Task: estimate the r²SCAN result for trigonal RbCsPtF6 in P312, trigonal.
Answer: calculated smallest direct gap 3.212 eV

Task: estimate the HSE result for tetragonal CaZn4O5 in I4/mmm, tetragonal.
Answer: calculated smallest direct gap 3.330 eV

Q: What does HSE06+D3(BJ) give for 4H-SnS2 in P63mc, hexagonal (-3.6% uniaxial strain along [11-20])?
A: The calculated smallest direct gap is 2.407 eV.
Measurements on unstrained SnS2 (P-3m1) find a smallest direct gap of 2.88 eV (optical measurement).

Task: estimate the WC result for AgBC4N4 in P-43m.
Answer: calculated smallest direct gap 4.295 eV

Task: estimate the HSE result for orthorhombic BaSr2CaSe4 in Cmmm, orthorhombic (+0.75% biaxial strain in the (010) plane).
Answer: calculated smallest direct gap 2.944 eV

Q: What does rMGGAC give for tetragonal Li5PS in P4/mmm, tetragonal (-0.8% uniaxial strain along [001]) (remark: doubtful: the run may have ended in a false, metastable or unconverged electronic or spin state)?
A: The calculated smallest direct gap is 2.998 eV.

Task: estimate the HSE result for monoclinic Ag2CdGeSe3Te in Cm, monoclinic (+0.8% biaxial strain in the (010) plane).
Answer: calculated smallest direct gap 0.669 eV, energy relative to the unstrained cell 0.853 meV/atom and mean in-plane stress, positive in tension 0.606 GPa

Q: What does HSE give for rhombohedral Ba4N2HBr in R-3m, rhombohedral (-1.5% biaxial strain in the (0001) plane)?
A: The calculated smallest direct gap is 2.065 eV.

Task: estimate the rev-vdW-DF2 result for monoclinic Lu2HfZrN2O4 in C2, monoclinic.
Answer: calculated smallest direct gap 2.897 eV

Task: estimate the HISS result for tetragonal Cs2PbBr2At2 in I4/mmm, tetragonal (at 1.5 GPa).
Answer: calculated smallest direct gap 2.621 eV

Task: estimate the r2SCAN+D4 result for tetragonal RbK4CuO2Se in P4/mmm, tetragonal.
Answer: calculated smallest direct gap 1.498 eV

Q: What does r2SCAN+D3(BJ)-ATM give for tetragonal YNbS4 in I41/a, tetragonal?
A: The calculated smallest direct gap is 1.147 eV.

Task: estimate the PBE0 result for BaCaHgSb2 in Cmc21.
Answer: calculated smallest direct gap 1.201 eV

Task: estimate the PBE0 result for Al2SiS in I-42d (-2% uniaxial strain along [100]).
Answer: calculated smallest direct gap 2.780 eV

Task: estimate the HLE17 result for rhombohedral Pb2Sn2MgTe5 in R3m, rhombohedral.
Answer: calculated smallest direct gap 1.059 eV

Q: What does r²SCAN give for rhombohedral ordered Ba0.8Sr0.2Te in R-3m, rhombohedral (+1.2% uniaxial strain along [0001])?
A: The calculated smallest direct gap is 2.406 eV.

Task: estimate the BEEF-vdW result for rock-salt SnTe (+3% uniaxial strain along [110], other dimensions held).
Answer: calculated smallest direct gap 0.269 eV
Experimentally, unstrained SnTe (NaCl type, Fm-3m) has a band gap of 0.18 eV (at L).

Q: What does DSH give for orthorhombic Li3Ti3Ir3SnSi2 in Imm2, orthorhombic (+1.5% biaxial strain in the (100) plane)?
A: The calculated smallest direct gap is 1.771 eV.

Task: estimate the HSE result for metacinnabar (HgS) (+1% uniaxial strain along [001]).
Answer: calculated smallest direct gap 0.394 eV, energy relative to the unstrained cell 0.690 meV/atom and uniaxial stress, positive in tension 0.420 GPa
Experiment gives HgS (F-43m) an optical gap of 0.54 eV (film, absorption edge from transmission and reflection).

Q: What does DFT-LDA give for trigonal Na3HF2 in P-3m1, trigonal?
A: The calculated smallest direct gap is 5.135 eV.

Task: estimate the r2SCAN+rVV10 result for tetragonal K2CdO2 in I4/mmm, tetragonal.
Answer: calculated smallest direct gap 2.011 eV

Task: estimate the HSE06+D3 result for orthorhombic ordered Si0.5Ge0.5Cl2 in Pmn21, orthorhombic (+3% biaxial strain in the (100) plane, other dimensions held).
Answer: calculated smallest direct gap 2.971 eV, energy relative to the unstrained cell 1.330 meV/atom and mean in-plane stress, positive in tension 0.289 GPa

Q: What does HSEsol give for orthorhombic AlB2PAs2 in Imm2, orthorhombic (+3.6% uniaxial strain along [010], other dimensions held)?
A: The calculated smallest direct gap is 1.760 eV.

Task: estimate the GW (G0W0 from PBEsol) result for orthorhombic La3TaO7 in C2221, orthorhombic.
Answer: calculated smallest direct gap 5.590 eV
Measurements on La3TaO7 (orthorhombic weberite, Cmcm) find a band gap of 4.6 eV.

Task: estimate the HSE result for monoclinic ordered GaP0.6As0.4 in Cm, monoclinic (at 2 GPa).
Answer: calculated smallest direct gap 2.440 eV
In experiments on GaP0.6As0.4 (alloy, F-43m), the smallest direct gap is 2.16 eV (polycrystal, 1e+17 carriers per cm³, 300 K, electroreflectance).

Q: What does HSE give for CdSiP2 in I-42d (at 1 GPa)?
A: The calculated smallest direct gap is 2.005 eV.
Measurements on CdSiP2 (chalcopyrite, I-42d) at ambient pressure find a smallest direct gap of 2.65 eV (293 K, thermoreflectance).

Q: What does SCAN give for hexagonal LuSeF in P63/mmc, hexagonal?
A: The calculated smallest direct gap is 2.402 eV.

Task: estimate the HSE result for beta-HfMo2O8 (-1% biaxial strain in the (001) plane).
Answer: calculated smallest direct gap 4.446 eV

Task: estimate the HSE result for MgCd2PClI2 in Pm (on the lattice of MgCd2AsClI2).
Answer: calculated smallest direct gap 2.432 eV

Task: estimate the DD-r2SCANH+SOC result for rhombohedral HgGa4P4Se in R3m, rhombohedral (-0.75% biaxial strain in the (0001) plane).
Answer: calculated smallest direct gap 1.630 eV

Task: estimate the HSE result for tetragonal RbMgAgTe2 in I-4m2, tetragonal (+1% uniaxial strain along [001], other dimensions held).
Answer: calculated smallest direct gap 2.325 eV

Q: What does DFT-LDA give for tetragonal CdIn2GeN4 in I-42m, tetragonal (on the lattice of ZnIn2GeN4)?
A: The calculated smallest direct gap is 0.537 eV.